First-principles data

Au2Nb [Cmcm, No. 63], (001) slab, 9.6 Å film / DFT-r2SCAN (remark: doubtful: the cells may differ in a second way, such as a distortion that only some of them made, so their differences needn't come from the stated change) / mean density of states in a window of roughly ±0.2 eV centred on E_F: 0.468 states/eV per atom
PtNiTa5Ti [Pmm2, No. 25] / AM05 / formation energy per atom: -0.30 eV/atom
AlNiFeTi [F-43m, No. 216] / MS-PBEl / mean density of states in a window of roughly ±0.4 eV centred on E_F: 0.426 states/eV per atom / spin polarization near the Fermi level: 67.23 % / maximum site-projected spin moment: 0.968 Bohr magnetons
HfZr2SnO8 [P-42m] / MACE-MPA-0 (machine-learned potential) / Voigt–Reuss–Hill shear modulus: 42.23 GPa / Young's modulus (Voigt–Reuss–Hill average): 119.1 GPa / ω_max(Γ) of the simulation cell: 712.7 cm^-1 / mixing energy relative to Zr3SnO8 and Hf3SnO8 in the P-43m structure: 1.917 meV/atom / Poisson's ratio (Voigt–Reuss–Hill average): 0.410 / polycrystalline longitudinal sound velocity: 6.161 km s⁻¹
SnGe3 [R3m], neutral Sn-on-Ge antisite (site 6 of 6), 32-atom cell, Ge-rich / DFT-r2SCAN / E_f: 0.19 eV
Cu3CaSi2Ge2O12 [C2/m, No. 12] / B3LYP / calculated energy gap: 4.02 eV
vanadium monoboride (VB) [Pnma, No. 62] / r2SCAN+SOC / average volume per atom: 9.0 Å^3/atom [expt.: VB (Cmcm): volume = 9.16 Å³/atom (295 K, diffraction)]
Bi2Na5Cs [P3m1, No. 156] / DFT-PBEsol / formation energy per atom: -0.37 eV/atom
Pt2CoZr [I4/mmm, No. 139], (100) slab, 7.8 Å film / DFT-PBEsol / mean density of states in a window of roughly ±0.2 eV centred on E_F: 0.920 states/eV per atom / spin polarization near the Fermi level: -38.47 % / maximum site-projected spin moment: 1.789 Bohr magnetons
Al4Ag3CuPt2Rh2Ti4 [I-42m, No. 121] / DFT-r2SCAN / calculated energy gap: 0.00 eV
Ga4NP2As [Cm, No. 8], (010) slab, 9.3 Å film / DFT-PBEsol / ionization potential: 5.29 eV
ULiN2 [I41/amd, No. 141] / SOGGA / mean density of states in a window of roughly ±0.4 eV centred on E_F: 0.912 states/eV per atom / spin polarization near the Fermi level: 65.60 % / maximum site-projected spin moment: 1.012 Bohr magnetons
CuSe2Cl [P21/c, No. 14], isolated sheet, 2 layers / r2SCAN+D3(BJ)-ATM / calculated energy gap: 0.79 eV [expt.: bulk CuSe2Cl (P21/c): band gap = 1.45 eV]
AsP3 [Cm, No. 8], isolated sheet, 1 layer / DFT (LDA) / calculated energy gap: 1.63 eV
LaTaO4 [Cmc21], Gd substituting for Ta, 1 in 4 / DFT-HSE06 (remark: doubtful: it includes the strain energy of another functional's geometry) / substitution energy: 3.56 eV
TiHf3P4, (11-20)-cut slab, about 7 Å thick / DFT-HSE06 / vacuum work function: 4.02 eV